Calculated properties

| Crystal | Space group | Case | Functional | Remark | Result | measured |
|---|---|---|---|---|---|---|
| Sr₅O₄ | #87 | (001)-oriented surface, 10.4 Å thick film | HISS+SOC | - | ionization energy 2.25 eV | - |
| Y2CuO4 | Cmce | (110) surface, 9.8 Å film | HSE06 | - | calculated VBM–CBM gap 0.95 eV | - |
| In₇GaTe₂Se₆ | #6 | neutral V(Se) (site 3 of 6), 32-site supercell | r2SCAN+D3(BJ) | - | avg. 1NN radial relaxation around the defect (+ outward, − inward) -0.109 Å; largest host-atom relaxation distance 0.621 Å | - |
| Ti₆MnP₂ | #189 | - | r2SCAN | - | unit-cell parameter a 6.822 Å; lattice constant c 3.290 Å; D_calc 5.060 g/cc; mean nearest-neighbour distance 2.513 Å; minimum nearest-neighbour distance 2.387 Å | - |
| SnGeSe₂ | - | Bi(Se) (next to 2 Ge and 1 Sn) in a sheet, site fraction 1/16 | rVV10 | - | calculated maximum gap around the Fermi energy 0.490 eV; calculated energy gap between occupied and unoccupied states 0.000 eV | - |
| KNa₄I₅ | #71 | (100)-oriented surface, 6.9 Å thick film | HSE06 | - | mean nearest-neighbour distance 3.185 Å; film thickness (nucleus to nucleus) 5.026 Å; minimum nearest-neighbour distance 3.054 Å | - |
| Pt3Au | Pm-3m | - | r2SCAN | - | volume per atom 15.8 Å3/atom | - |
| Fe3Co3Ga2 | Pmmm | neutral Co-on-Ga antisite, 32-atom cell, from the pure elements | N12 | doubtful: it includes the strain energy of another functional's geometry | E_f 1.22 eV | - |
| SrO₂ | #15 | (010)-oriented surface, 7.6 Å thick film | r2SCAN+rVV10 | - | calculated VBM–CBM gap 2.63 eV | - |
| CaPd₄Ga₆ | #187 | - | PET-OMat-S (machine-learned potential) | - | heat of formation -0.60 eV atom⁻¹ | - |
| Sr3NBi | P63/mmc | (11-20) surface, 7.2 Å film | r2SCAN+SOC | doubtful: it includes the strain energy of another functional's geometry | specific surface energy 0.67 J/m2 | - |
| InSnSb | #160 | - | r2SCAN | - | heat of formation 0.01 eV atom⁻¹ | - |
| NaAgC2 | P4/mmm | - | PBEsol+D3 | - | average electron effective mass 0.37 m0 | - |
| Ga₄AlSb₅ | #82 | - | HSE06 | doubtful: it includes the strain energy of another functional's geometry | heat of formation -0.26 eV atom⁻¹ | - |
| hcp Sn | - | (0001)-oriented surface, 10.7 Å thick film | LDA+SOC | - | WF 4.43 eV | Sn (phase not stated): work function = 4.42 eV (polycrystal, less well substantiated, contact potential difference) |
| Fe₂Ir₃Zn | #123 | - | PET-OMat-S (machine-learned potential) | - | elastic stiffness c44 131.4 GPa; Poisson's ratio (Voigt–Reuss–Hill average) 0.203; longitudinal sound speed in the polycrystalline material 4.705 km/s; polycrystalline transverse sound velocity 2.873 km/s; Debye temperature (elastic) 400.7 K | - |
| Ti₃Fe₂Ga | #123 | (110)-oriented surface, 8.2 Å thick film | PBEsol | - | density of electronic states g(E) within roughly 0.2 eV on either side of the Fermi level 0.655 states/eV per atom | - |
| β-W | - | substitutional vanadium impurity (12-fold site), site fraction 1/32 | AM05 | - | density of electronic states g(E) within roughly 0.4 eV on either side of the Fermi level 0.433 states/eV per atom | - |
| Sc₂Rh₅GaB₂ | #127 | C(B), site fraction 1/8 | r2SCAN | - | density of electronic states g(E) within roughly 0.4 eV on either side of the Fermi level 0.264 states/eV per atom | - |
| Cs₂NpBr₆ | #225 | S(Br), site fraction 1/24 | vdW-DF2 | not the ground state | total spin magnetic moment of the cell 11 μ_B; maximum atom-resolved spin moment 3.191 μ_B | - |
| La2NiAu3Ge4 | P-4m2 | neutral Ge vacancy (site 2 of 3), 30-atom cell | GAM | - | density of electronic states g(E) within roughly 0.4 eV on either side of the Fermi level 0.584 states/eV per atom | - |
| delafossite ScCuO2 | R-3m | Gd substituting for Sc, 1 in 7 | HISS | doubtful: the k-points may have missed a band edge, or a crossing of bands | calculated maximum gap around the Fermi energy 4.280 eV; calculated energy gap between occupied and unoccupied states 4.280 eV | undoped ScCuO2 (3-layer polytype, R-3m): optical gap = 3.88 eV (powder, UV-vis absorption spectra) |
| NiCr₂S₄ | #12 | (001)-oriented surface, 10.3 Å thick film | PBEsol | - | magnetic moment per atom 0.47 μB per atom | - |
| PdGeS₃ | #12 | - | r2SCAN+rVV10 | - | unit-cell parameter a 14.18 Å; unit cell dimension b 3.463 Å; lattice constant c 9.102 Å; conventional unit-cell parameter β 106.8 deg | a = 14.217, b = 3.453, c = 9.079 Å (cell quoted from ICSD entry 408505, on the paper's own axes) |